* Bi₂ScS₄Cl (space group C2/m), under 1.5 GPa: r2SCAN meta-GGA conduction-band effective mass 0.28 m0
* 2H-tungsten(IV) selenide, under +3.38% shear between [1-100] and [11-20]: HSE06 hybrid DFT median optical transition energy E_med 4.915 eV
* AuAlGeSe4 (space group I-4), on the lattice of AuAlSiSe4: DFT (PBEsol) Debye characteristic temperature from elastic data 216.1 K
* Fe₃Co₂Ni₅ (space group P3m1): mBEEF magnetic moment 1.49 μB per atom
* FeCuGa₂ (space group P4/mmm), uniaxial strain ε = +2.4% along [001]: SevenNet-0 (machine-learned potential) volume per atom 13.0 Å³/atom
* C₂₄H₅₆BiI₉N₄ (space group P-1), uniaxial strain ε = -1.5% along [010]: HLE16 harmonic mean of the directional hole effective masses 4.470 m0
* CrPt₂Cd (space group P4/mmm), uniaxial strain ε = +1.2% along [110]: DFT (PBEsol) volume per atom 15.1 Å³/atom
* Mo₂C (molybdenum hemicarbide) (space group P-31m): HSE06 hybrid DFT (remark: doubtful: it includes the strain energy of another functional's geometry) ΔEf -0.13 eV atom⁻¹ [experimental value: Mo2C (phase not stated): formation enthalpy = -10.9 kcal/mol (298 K)]
* Bi₂AsSe₂ (space group C2/m), using the Sb₂AsSe₂ cell parameters: SOGGA average DOS within approximately ±0.2 eV of the Fermi level 0.090 states/eV per atom
* cubic BaFeO₃, uniaxial strain ε = +1.2% along [001]: r2SCAN meta-GGA magnetic moment 0.80 μB per atom [experimental value: unstrained BaFeO3 (cubic perovskite, Pm-3m): saturation moment per atom = 0.7 μB (powder, in a saturating field, magnetisation)]
* V2MoSe6 (space group P-6m2): rev-vdW-DF2 volume per atom 20.8 Å³/atom
* CuCNS (space group P6₃mc), under +1.12% shear between [0001] and [11-20]: DFT (PBEsol) calculated smallest direct gap 2.296 eV [experimental value: CuCNS (rhombohedral beta-CuCNS, R3m): smallest direct gap = 3.84 eV (film, UV-vis absorption)]
* gamma-Ti3O5 (space group C2/c), -2.4% uniaxial strain along [100]: PET-MAD-S 1.6 (machine-learned potential) volume per atom 10.5 Å³/atom [experimental value: unstrained Ti3O5 (C2/c): volume = 10.68 Å³/atom (300 K, diffraction)]
* La₄LuZr₃Bi₂Sb₂ (space group C2): DFT (PBEsol) average DOS within approximately ±0.4 eV of the Fermi level 1.216 states/eV per atom
* LiY₂Cu₂ (space group P4/mbm), under 2 GPa: DFT (PBEsol) (remark: doubtful) average DOS within approximately ±0.2 eV of the Fermi level 0.791 states/eV per atom
* defect chalcopyrite HgIn₂Te₄: WC (remark: doubtful: it includes the strain energy of another functional's geometry) ΔEf -0.24 eV atom⁻¹
* Zr₂N₂Te (space group Immm), under biaxial strain of +2% in the (001) plane: HSE06 hybrid DFT maximum first-shell bond length around tellurium 2.999 Å, ε⊥ (normal to the (001) plane) -1.553 %
* Cr7Pb (space group I4/mmm): DFT (PBEsol) (remark: doubtful) lowest zone-centre optic mode frequency (negative when imaginary) 113.1 1/cm
* PdGeTe3 (space group C2/m): r2SCAN+rVV10 (remark: doubtful: the gap is so narrow that the bands may be inverted) conduction-band effective mass 0.25 m0
* Ti₇MnB₈ (space group Cm): SCAN+rVV10 average DOS within approximately ±0.4 eV of the Fermi level 0.412 states/eV per atom
* LaMgPO (space group R-3m): MACE-MPA-0 (machine-learned potential) second-order elastic constant C44 58.18 GPa, Poisson's ratio (Hill) 0.275, speed of sound (longitudinal, polycrystalline) 5.945 km s⁻¹, transverse acoustic velocity vT in polycrystalline form 3.311 km s⁻¹, Debye characteristic temperature from elastic data 407.1 K
* MgS₂O₇ (magnesium disulfate) (space group P-1): DFT (PBEsol) volume per atom 13.6 Å³/atom
* GaTaO₄ (gallium orthotantalate) (space group C2/m): DFT (PBEsol) volume per atom 12.5 Å³/atom
* Cr₆GaP (space group Pm-3): MS1 ΔEf -0.01 eV atom⁻¹